DFT results

Compound; Symmetry; System; Functional; Remark; Result; experiment
LuGaO3; P63/mmc; -; PBE; -; formation energy per atom -2.78 eV/atom; -
Li4TiO4; Cmcm; uniaxial strain ∥ [001]: +0.5%; rigid-ion Morse (force field); -; "total energy per atom referenced to zero strain 0.095 meV per atom; σ_uniaxial (tensile > 0) 0.617 GPa"; -
GeC; -; atomically thin sheet, uniaxial strain ε_xx = -0.8%, x ∥ shortest lattice vector; HSEsol; -; calculated electronic band gap 2.87 eV; -
RuIr3Si8; Cmmm; -; PET-OMat-S (machine-learned potential); -; mean atomic volume 15.6 A^3/atom; -
CoNiSi2; Pmm2; +4.5% [001]/[010] shear strain; LDA; -; calculated electronic band gap 0.00 eV; -
Ir4Mn3Al; Im-3m; -; MACE-MPA-0 (machine-learned potential); without LO-TO splitting; highest-frequency Γ mode without LO–TO splitting 303 cm⁻¹; -
SnGeSi4N8; Pm; uniaxial strain ∥ [100]: +1.2%; PBE; -; "total energy per atom referenced to zero strain 0.976 meV per atom; σ_uniaxial (tensile > 0) 2.319 GPa"; -
2H-CuAlO2; P63/mmc; -; PBE; -; calculated smallest valence-to-conduction band gap at the same k-point 2.575 eV; -
SrCaNbTiO6; F-43m; -; PBE; doubtful; ⟨d_NN⟩ (Nb site, 6-fold coordination) 1.997 Å; -
SnCdSeTe; P4/mmm; -; LDA; without LO-TO splitting; highest-frequency Γ mode without LO–TO splitting 119 cm⁻¹; -
Bi4Ti3O12; C2/m; -; PBE; -; mean atomic volume 13.4 A^3/atom; Bi4Ti3O12 (Fmmm): volume = 12.97 Å³/atom (diffraction)
rutile HfO2; P42/mnm; -; revPBE; -; calculated smallest valence-to-conduction band gap at the same k-point 4.091 eV; HfO2 (phase not stated): smallest direct gap = 5.9 eV
BaSrDyTaO6; F-43m; -; PBE; -; formation energy per atom -3.09 eV/atom; -
Pb2SnTiO6; Amm2; under biaxial strain of +0.5% in the (001) plane; WC; -; mean atomic volume 13.3 A^3/atom; -
3R-AgAlO2; -; -; LDA; -; "mass per unit volume 6.507 g cm⁻³; average distance from each atom to its closest neighbor 1.944 Å; unit cell dimension a 2.855 Å; lattice constant c 18.10 Å; ⟨d_NN⟩ (Ag site, 2-fold coordination) 2.065 Å"; a = 2.89, c = 18.27 Å
Cu4ICl3; P-43m; under biaxial strain of -2% in the (111) plane; GLLB-SC; -; harmonic average of the effective mass of holes over crystal directions 0.746 m0; -